Computed values

1. In₃Sc₂YN₆ (space group C2/m, monoclinic), biaxial ε∥ = +1.5%, (010) plane: PBEsol lattice constant a 14.54 Å, lattice constant b 3.269 Å, lattice constant c 6.556 Å, density 6.664 g/cm³, mean distance to the nearest neighbour 2.282 Å, shortest distance from Y to its first shell of neighbours 2.334 Å
2. NbTi₂ZrSi₈ (space group Pm, monoclinic), ε_[100] = +2%, uniaxial: r2SCAN lattice constant a 7.280 Å, lattice constant b 3.581 Å, lattice constant c 7.204 Å, density 4.611 g/cm³, mean distance to the nearest neighbour 2.522 Å, shortest distance from Nb to its first shell of neighbours 2.663 Å
3. WTaSi₂C₄ (space group P3m1, trigonal), biaxial ε∥ = -0.8%, (0001) plane: r2SCAN lattice constant a 3.143 Å, lattice constant c 11.04 Å, density 8.250 g/cm³, mean distance to the nearest neighbour 1.941 Å, shortest distance from Ta to its first shell of neighbours 2.045 Å, longest distance from Ta to its first shell of neighbours 2.160 Å
4. VCrO₃ (space group R3c, rhombohedral), biaxial ε∥ = +0.5%, (0001) plane: PBEsol lattice constant a 4.842 Å, lattice constant c 13.87 Å, density 5.341 g/cm³, mean distance to the nearest neighbour 1.940 Å, shortest distance from V to its first shell of neighbours 1.937 Å, longest distance from V to its first shell of neighbours 2.008 Å
5. In2Al3Sb5 (space group R3m): PBEsol lattice constant a 4.459 Å, lattice constant c 54.63 Å, density 4.869 g/cm³, mean distance to the nearest neighbour 2.696 Å
6. Be4La2YScO10 (space group P1), -1% uniaxial strain along [001]: PBEsol lattice constant a 5.131 Å, lattice constant b 5.187 Å, lattice constant c 7.162 Å, density 5.301 g/cm³, mean distance to the nearest neighbour 1.754 Å, shortest distance from O to its first shell of neighbours 1.583 Å
7. CoLaP (space group P2₁3, cubic): PBE lattice constant a 6.092 Å
8. Pt₅Pd₄Fe₂Mn (space group Pmm2, orthorhombic), ε_[010] = +2%, uniaxial: PBEsol lattice constant a 3.814 Å, lattice constant b 3.928 Å, lattice constant c 11.48 Å, density 15.14 g/cm³, mean distance to the nearest neighbour 2.690 Å, shortest distance from Pd to its first shell of neighbours 2.679 Å
9. PbSi₉ (space group R3m, rhombohedral): PBE lattice constant a 3.951 Å, lattice constant c 49.02 Å, density 3.457 g/cm³, mean distance to the nearest neighbour 2.390 Å, shortest distance from Si to its first shell of neighbours 2.345 Å, longest distance from Si to its first shell of neighbours 2.688 Å
10. AlFeO₃ (space group R32, rhombohedral): PBEsol lattice constant a 4.885 Å, lattice constant c 13.31 Å, density 4.738 g/cm³, mean distance to the nearest neighbour 1.883 Å, shortest distance from O to its first shell of neighbours 1.854 Å, longest distance from O to its first shell of neighbours 2.002 Å
11. epsilon-gallium telluride: rev-vdW-DF2 lattice constant a 4.107 Å, lattice constant c 16.79 Å, density 5.345 g/cm³, mean distance to the nearest neighbour 2.572 Å, shortest distance from Ga to another atom 2.450 Å; vs expt.: GaTe (monoclinic, C2/m): density 5.44 g/cm³
12. hexagonal diamond Si (space group P63/mmc), +1.5% biaxial strain in the (0001) plane: PBEsol lattice constant a 3.881 Å, lattice constant c 6.290 Å, density 2.273 g/cm³, mean distance to the nearest neighbour 2.369 Å, shortest distance from Si to its first shell of neighbours 2.369 Å, longest distance from Si to its first shell of neighbours 2.371 Å; vs expt.: unstrained Si (diamond type, Fd-3m): density 2.33 g/cm³; unstrained Si (δ, hP4, P63/mmc): a = 3.8, c = 6.28 Å (metastable, decompressed from β-Si)
13. ordered Sn₀.₇₅Si₀.₂₅ (space group P3m1, trigonal): PBEsol lattice constant a 4.408 Å, lattice constant c 7.304 Å, density 5.191 g/cm³, mean distance to the nearest neighbour 2.660 Å, shortest distance from Si to its first shell of neighbours 2.606 Å, longest distance from Si to its first shell of neighbours 2.665 Å
14. orthorhombic magnesium silicon nitride, biaxial ε∥ = +1%, (010) plane: PBEsol lattice constant a 5.329 Å, lattice constant b 6.416 Å, lattice constant c 5.044 Å, density 3.097 g/cm³, mean distance to the nearest neighbour 1.832 Å, shortest distance from Mg to its first shell of neighbours 2.077 Å; vs expt.: MgSiN2 (Pna21): a = 5.282, b = 6.459, c = 4.986 Å (293 K, powder XRD, on the paper's own axes); unstrained MgSiN2 (Pna21): density 3.12 g/cm³ (X-ray density, X-ray powder diffraction)
15. ZnCd₂S₂Se (space group Imm2, orthorhombic): PBE lattice constant a 4.112 Å, lattice constant b 4.146 Å, lattice constant c 17.73 Å, density 4.762 g/cm³, mean distance to the nearest neighbour 2.498 Å, shortest distance from Se to its first shell of neighbours 2.490 Å
16. YTaO₄ (yttrium tantalate) (space group Pmn2₁, orthorhombic): PBEsol lattice constant a 3.985 Å, lattice constant b 6.556 Å, lattice constant c 9.967 Å, density 4.257 g/cm³, mean distance to the nearest neighbour 1.938 Å; vs expt.: YTaO4 (phase not stated): density 7.5 g/cm³ (Nb-activated phosphor)
17. Cu2InGaO4 (space group P2/m): LDA lattice constant a 5.414 Å, lattice constant b 3.101 Å, lattice constant c 5.965 Å, density 6.548 g/cm³, mean distance to the nearest neighbour 1.872 Å, β of the conventional cell 108.0 °
18. PdPtFe₂ (space group I4/mmm, tetragonal): PBE lattice constant a 3.854 Å, lattice constant c 7.490 Å, density 12.34 g/cm³, mean distance to the nearest neighbour 2.687 Å
19. ordered TiSnS₃.₅Se₀.₅ (space group P3m1, trigonal), ε_[1-100] = +2.4%, uniaxial: PBE+D3(BJ) lattice constant a 3.601 Å, lattice constant c 23.01 Å, density 4.147 g/cm³, mean distance to the nearest neighbour 2.498 Å, shortest distance from Ti to its first shell of neighbours 2.410 Å, longest distance from Ti to its first shell of neighbours 2.652 Å
20. Ge2CrWTe6, sheet: PBEsol lattice constant a 6.799 Å, mean distance to the nearest neighbour 2.600 Å, height between the outermost atoms 3.433 Å
21. Na6Ni5Ag2O10 (space group Cm): PBE+U lattice constant a 8.372 Å, lattice constant b 14.07 Å, lattice constant c 5.801 Å, β of the conventional cell 111.1 °
22. Cu₂NbTi (space group Pmm2, orthorhombic), 8 GPa: PBE lattice constant a 2.688 Å, lattice constant b 4.579 Å, lattice constant c 4.594 Å, density 7.867 g/cm³, mean distance to the nearest neighbour 2.647 Å, shortest distance from Nb to its first shell of neighbours 2.652 Å
23. AlZr₂N MAX phase, biaxial ε∥ = +1.6%, (0001) plane: PBEsol lattice constant a 3.274 Å, lattice constant c 14.16 Å, density 5.644 g/cm³, mean distance to the nearest neighbour 2.441 Å, shortest distance from Zr to its first shell of neighbours 2.263 Å, longest distance from Zr to its first shell of neighbours 2.263 Å
24. Li₂SbNbO₆ (space group R-3, rhombohedral), ε_[11-20] = +2%, uniaxial: PBEsol lattice constant a 5.168 Å, lattice constant c 13.63 Å, density 5.074 g/cm³, mean distance to the nearest neighbour 1.978 Å, shortest distance from Nb to its first shell of neighbours 1.977 Å, longest distance from Nb to its first shell of neighbours 1.989 Å
25. Ta₃CN₂ (space group Amm2, orthorhombic), biaxial ε∥ = -1.5%, (001) plane: PBE lattice constant a 2.891 Å, lattice constant b 9.094 Å, lattice constant c 5.280 Å, density 13.94 g/cm³, mean distance to the nearest neighbour 2.092 Å, shortest distance from Ta to its first shell of neighbours 2.041 Å
26. CuGaInO₄ (space group R3m, rhombohedral), ε_[0001] = +2%, uniaxial: PBEsol lattice constant a 3.356 Å, lattice constant c 25.05 Å, density 6.365 g/cm³, mean distance to the nearest neighbour 1.983 Å, shortest distance from In to its first shell of neighbours 2.177 Å, longest distance from In to its first shell of neighbours 2.240 Å
27. 4H-silicon carbide, biaxial ε∥ = +3%, (0001) plane: PBEsol lattice constant a 3.172 Å, lattice constant c 10.02 Å, density 3.050 g/cm³, mean distance to the nearest neighbour 1.899 Å, shortest distance from Si to its first shell of neighbours 1.895 Å, longest distance from Si to its first shell of neighbours 1.931 Å; vs expt.: unstrained SiC (4H, P63mc): a = 3.08 Å (may contain about 1 at% Al, X-ray diffraction), density 3.2 g/cm³
28. ordered Sn₀.₅Ge₀.₅Se (space group R-3m, rhombohedral), biaxial ε∥ = -2.4%, (0001) plane: PBE lattice constant a 4.040 Å, lattice constant c 20.82 Å, density 5.912 g/cm³, mean distance to the nearest neighbour 2.871 Å, shortest distance from Sn to its first shell of neighbours 2.985 Å, longest distance from Sn to its first shell of neighbours 2.985 Å
29. Al₄Cu₂NiPt (space group Pmmm, orthorhombic), biaxial ε∥ = +1%, (001) plane: PBEsol lattice constant a 3.043 Å, lattice constant b 5.898 Å, lattice constant c 5.819 Å, density 7.772 g/cm³, mean distance to the nearest neighbour 2.551 Å, shortest distance from Al to its first shell of neighbours 2.532 Å
30. NiEuTmAs₂ (space group P6₃mc, hexagonal): PBE+U lattice constant a 4.239 Å, lattice constant c 14.21 Å
31. ReSTe (space group P-6m2): r²SCAN+D3(BJ) lattice constant a 3.363 Å, lattice constant c 12.97 Å, density 9.042 g/cm³, mean distance to the nearest neighbour 2.547 Å
32. ReTcB4 (space group C2/m), -1.5% biaxial strain in the (001) plane: PBEsol lattice constant a 15.46 Å, lattice constant b 2.841 Å, lattice constant c 5.020 Å, density 10.37 g/cm³, mean distance to the nearest neighbour 1.929 Å, shortest distance from Re to its first shell of neighbours 2.196 Å